Simulation summary

| Crystal | Space group | Case | Theory | Remark | Result | experiment |
|---|---|---|---|---|---|---|
| CaPbH4 | P-6m2, No. 187 | - | DFT-PBEsol | - | DOS within ~0.2 eV of E_F 0.059 states/eV per atom | - |
| VN | P63mc | - | DFT-PBEsol | - | DOS within ~0.2 eV of E_F 0.461 states/eV per atom; mean Fermi speed 2.371 10⁵ m/s; arithmetic mean of the Voigt and Reuss shear moduli 60.86 GPa; Young's modulus E in the Hill approximation 168.8 GPa; elastic stiffness constant C11 307.2 GPa; elastic stiffness constant C12 170.9 GPa | VN (Fm-3m): shear modulus 159 GPa (isotropic average); VN (NaCl type, Fm-3m): Young's modulus 357 GPa |
| ordered BaZr0.5Ti0.5O3 | P4/mmm, No. 123 | -1.5% biaxial strain in the (110) plane | PBE0 | - | calculated bandgap 4.4 eV | unstrained BaZr0.5Ti0.5O3 (alloy, Pm-3m): band gap 3.3 eV (diffuse reflectance) |
| ordered TiVSi1.5Ge0.5 | Pmm2, No. 25 | -1.5% uniaxial strain along [001] | DFT-PBE | - | mean atomic volume 14 A^3/atom | - |
| BaPO3 | P21/c, No. 14 | -1.5% uniaxial strain along [100] | PET-OMAD-S (machine-learned potential) | - | energy relative to the unstrained structure 0.431 meV per atom; uniaxial normal stress (compression negative) -0.511 GPa | - |
| Ni2Ge3 | P-3m1 | - | PET-OMat-S (machine-learned potential) | - | mean atomic volume 15 A^3/atom | - |
| Fe2Sb | P4/nmm, No. 129 | on the lattice of Fe2As | DFT-PBE | - | magnetization M 1.1 μB per atom | - |
| TlSe-type KInS2 | - | on the lattice of TlInS2 | WC | - | directional harmonic mean hole mass ⟨1/m_h*⟩⁻¹ 0.967 m₀ | - |
| ordered BeZnSe0.5S0.5Te | P3m1, No. 156 | - | DFT-HSE06 | - | calculated min. direct gap 1.890 eV | - |
| hexagonal manganese telluride | - | -1% biaxial strain in the (0001) plane | PET-OMat-S (machine-learned potential) | doubtful: it relaxed to a cell whose proportions differ from the given one's by over 8% | mean atomic volume 23 A^3/atom | unstrained MnTe (P63/mmc): volume 25.70 Å³/atom (300 K, diffraction) |
| V2AlSn2 | Cmce | - | DFT-PBE | - | highest spin magnetic moment among all atomic sites 0.000 μ_B | - |
| nickel beryllide | Pm-3m, No. 221 | - | DFT-PBEsol | - | D_calc 6.519 g/cm3; average nearest-neighbour interatomic distance 2.238 Å; unit cell dimension a 2.584 Å; average distance from the Be site to its 8 nearest neighbors 2.238 Å | density 6.252 g/cm³ (X-ray density), a = 2.626 Å (CsCl type (B2)) |